With DFT-r2SCAN, we obtain for FeAsO4 (P3_121) a density ρ of 3.64 g/cm³, an E_hull (compound itself excluded from the hull) of 19 meV atom⁻¹ and a cohesive energy (E_coh) of 4.59 eV atom⁻¹. When FeAsO4 (monoclinic, P21/c) is measured, the density is 4.32 g/cm³ (single crystal, specific gravity).
With r²SCAN+U, we obtain for the barium lanthanum iron oxide Ba3La2Fe3O12 (P1) a density ρ of 5.95 g/cm³ and an E_hull (compound itself excluded from the hull) of 67 meV atom⁻¹.
With DFT-PBEsol, we obtain for the mercury iron selenide HgFe2Se2 (I4/mmm) a density ρ of 7.62 g/cm³ and an electronic DOS g(EF) of 0.28 per eV per atom.
Calculations on the vanadium tungsten nitride V4WN5 (P-6m2) with DFT-PBE yield a volume per atom of 9 Å³/atom.
With DFT-r2SCAN, we obtain for the potassium copper cadmium sulfide KCuCd3S4 (Cm) a volume per atom of 24 Å³/atom.
Calculations on the manganese oxide MnO2 (I-4) with r²SCAN+U yield a max. atomic moment of 3.32 μB, a μ0M of 0.81 T and an energy by which FM order is favored over the best competing order of 2 meV per magnetic atom. In the lab, MnO2 (rutile, P42/mnm) shows an ordered moment of 2.34 μB (for Mn, neutron scattering).
With r²SCAN+U, we obtain for the lithium nickel iron oxide Li3Ni4FeO8 (P-1) a volume per atom of 9 Å³/atom.
Calculations on SrEuNi4P4 (P4/mmm) with DFT-r2SCAN yield a max. atomic moment of 6.63 μB, a μ0M of 0.00 T, an unsigned degree of spin polarisation at EF of 0.0 % and an energy by which FM order is favored over the best competing order of -7 meV per magnetic atom.
Calculations on HCl2O2I (P2_1) with r²SCAN+D4 yield a volume per atom of 24 Å³/atom.
Calculations on Na3BiCdO5 (P-1) with DFT-r2SCAN (remark: the crystal is unstable) yield a decomposition energy per O2 released of 1.53 eV per molecule.
Calculations on MgCuGa intermetallic (Imma) with DFT-r2SCAN yield a bulk modulus of 89 GPa.
With PBE+U linear response, we obtain for chalcopyrite AgFeSe2 (I-42d) (transition: Néel) a Curie-Weiss temperature from linear response of -871 K, a linear-response magnon bandwidth W of 125 meV and a magnon velocity from linear response of 50.7 km/s.
Calculations on the manganese copper germanide Mn2CuGe (P4/mmm) with DFT-r2SCAN yield a volume per atom of 14 Å³/atom.
With r²SCAN+U, we obtain for the silver vanadium fluoride Ag6V2F9 (P-1) a ΔEf of -1.9 eV atom⁻¹.
Calculations on SrAuIn intermetallic (Pnma) with DFT-r2SCAN yield a ΔEf of -0.7 eV atom⁻¹.
Calculations on the calcium yttrium nitride Ca2YN2 (P6_3/mmc) with DFT-r2SCAN yield a computed bandgap of 0.0 eV.